DFT results

Sc4Ni3PdSb4 [P-43m] was studied in DFT (PBEsol), where its isotropic aggregate VS equals 3.068 km/s and its elastic-constant Debye temperature TD equals 380.6 K.
Within SevenNet-l3i5 (machine-learned potential), alpha-BeSO4 (under biaxial strain of -2% in the (001) plane) is found to have a strain energy per atom of 1.397 meV atom⁻¹ and an average in-plane stress (σxx + σyy)/2 (tensile > 0) of -0.915 GPa.
Within DFT (PBEsol), β-CoAl is found to have an a-axis length of 2.822 angstrom, a crystallographic density Dx of 6.350 g/cc, an avg. NN distance rNN of 2.444 angstrom, a minimum first-shell distance around Al of 2.444 angstrom and a longest Al–neighbour distance in the first coordination sphere of 2.444 angstrom. As measured, it has a = 2.854 Å (β) and a density of 6.04 g/cm³.
YScInN3 [P3m1, No. 156] was studied in DFT (PBEsol) (remark: without LO-TO splitting), where its maximum zone-center phonon frequency (no LO-TO splitting) equals 587 cm-1.
Within DFT (r2SCAN), hR3-CaSi2 is found to have a density of states N(E) averaged over approximately EF ± 0.2 eV of 0.189 states/eV per atom and a ⟨vF⟩ of 4.019 10⁵ m/s.
CaCd2P2 [P-3m1, No. 164] (under biaxial strain of +2.4% in the (0001) plane) was studied in DFT (PBEsol), where its lowest optical phonon frequency at Γ (imaginary shown as negative) equals 72.93 cm-1, its direction-averaged lattice contribution to the thermal conductivity at 300 K equals 3.094 W m⁻¹ K⁻¹, its κ_lat ⊥ c at 300 K equals 3.356 W m⁻¹ K⁻¹, its c-axis κ_lat at 300 K equals 2.570 W m⁻¹ K⁻¹ and its Tr(κL)/3 at 300 K with zero isotopic mass variance equals 3.138 W m⁻¹ K⁻¹.
Within DFT (PBEsol), NbMoSiC [P-6m2] is found to have a ΔEf of -0.44 eV/atom.
SrMgSi [P-6m2, No. 187] was studied in DFT (r2SCAN), where its volume equals 28.0 A^3/atom.
ScAlGaN3 [P3m1, No. 156] was studied in SCAN, where its harmonic average of the effective mass of holes over crystal directions equals 0.711 m₀.
ZnCO3 [R-3c, No. 167] (at the lattice parameters of CdCO3) was studied in DFT (PBEsol), where its conduction-band effective mass equals 0.56 m₀.
LiF [Fm-3m] (at 1.5 GPa) was studied in DFT (PBEsol) (remark: without LO-TO splitting), where its maximum zone-center phonon frequency (no LO-TO splitting) equals 327 cm-1. In the lab, LiF (Fm-3m) at ambient pressure shows a highest zone-centre phonon of 305.2 cm⁻¹.
CaAl2Si2-type BaCd2As2 [P-3m1, No. 164] was studied in DFT (PBEsol) (remark: without LO-TO splitting), where its maximum zone-center phonon frequency (no LO-TO splitting) equals 165 cm-1.
WMoCSi [P3m1, No. 156] was studied in DFT (r2SCAN), where its volume equals 12.5 A^3/atom.
tetragonal SrMoO4 was studied in DFT (r2SCAN), where its conduction-band effective mass equals 2.53 m₀.
PdTe2 [P-3m1, No. 164] (under biaxial strain of +1.6% in the (0001) plane) was studied in DFT (PBEsol), where its a-axis length equals 4.106 angstrom, its length of lattice vector c equals 4.973 angstrom, its crystallographic density Dx equals 8.271 g/cc, its avg. NN distance rNN equals 2.712 angstrom, its minimum first-shell distance around Te equals 2.712 angstrom and its longest Te–neighbour distance in the first coordination sphere equals 2.712 angstrom. As measured, unstrained PdTe2 (Cd(OH)2 (C6) type, P-3m1) has a density of 8.3 g/cm³ (single crystal, X-ray density). As measured, unstrained PdTe2 (merenskyite, P-3m1) has a = 4.037, c = 5.132 Å.
CaO (at the lattice parameters of CdO) was studied in TPSS, where its calculated Eg equals 3.73 eV. Experiment gives unstrained CaO (Fm-3m) a band gap of 7.03 eV.
Within PBE0, CdTe is found to have a calculated Eg of 2.14 eV. In the lab, it shows a band gap of 1.44 eV (cubic, direct).
Within PET-OMAD-S (machine-learned potential), Ru (at p = 1.5 GPa) is found to have a C44 of 176.6 GPa, a ν_VRH of 0.255, a polycrystalline P-wave velocity of 6.834 km/s, an isotropic aggregate VS of 3.921 km/s and an elastic-constant Debye temperature TD of 548.0 K. Experiment gives Ru (P63/mmc) at ambient pressure a longitudinal speed of sound of 6.75 km/s (single crystal) and a transverse speed of sound of 3.93 km/s (single crystal, 295 K). Experiment gives Ru (hcp, P63/mmc) at ambient pressure a C44 of 181 GPa (300 K) and a Poisson's ratio of 0.25. Experiment gives Ru (hexagonal, P63/mmc) at ambient pressure a Debye temperature of 600 K.
Within DFT (LDA), alpha′-Ag3In [Pm-3m] (remark: doubtful) is found to have a density of states N(E) averaged over approximately EF ± 0.2 eV of 0.285 states/eV per atom.
wurtzite ZnS [P6_3mc, No. 186] (under biaxial strain of -1% in the (0001) plane) was studied in DFT (PBEsol), where its conduction-band effective mass equals 0.18 m₀. When unstrained ZnS (P63mc) is measured, the electron mass is 0.28 m_e (experimental value quoted from Madelung's 1992 compilation).
half-Heusler TaFeSb was studied in DFT (PBEsol), where its lowest optical phonon frequency at Γ (imaginary shown as negative) equals 184.1 cm-1, its mean electronic dielectric constant ε∞ equals 20.99, its direction-averaged lattice contribution to the thermal conductivity at 300 K equals 28.92 W m⁻¹ K⁻¹, its Tr(κL)/3 at 300 K with zero isotopic mass variance equals 29.14 W m⁻¹ K⁻¹, its mean long-wavelength refractive index equals 4.582 and its Δn (ne − no) equals 0.000. Measurements on it find a thermal conductivity of 8.8 W/(m K) (polycrystal, 295 K, laser flash).
WSiAs [P4/nmm, No. 129] was studied in DFT (PBEsol), where its ρλ figure of merit for basal-plane transport equals 11.41 10⁻¹⁶ Ω m², its ρλ along the c-axis equals 13.45 10⁻¹⁶ Ω m², its ν_VRH equals 0.301, its polycrystalline P-wave velocity equals 5.347 km/s, its isotropic aggregate VS equals 2.855 km/s and its elastic-constant Debye temperature TD equals 383.3 K.
Ru2GeSi [P4/mmm] was studied in PET-OMat-S (machine-learned potential), where its Voigt–Reuss–Hill shear modulus equals 95.28 GPa, its polycrystalline Young's modulus (Hill) equals 250.7 GPa, its C11 equals 439.7 GPa, its C12 equals 117.5 GPa, its C13 equals 126.1 GPa and its C33 equals 418.5 GPa.
wurtzite BP [P63mc] was studied in DFT (PBEsol), where its volume equals 11.5 A^3/atom. In the lab, BP (F-43m) shows a volume of 11.77 Å³/atom (diffraction).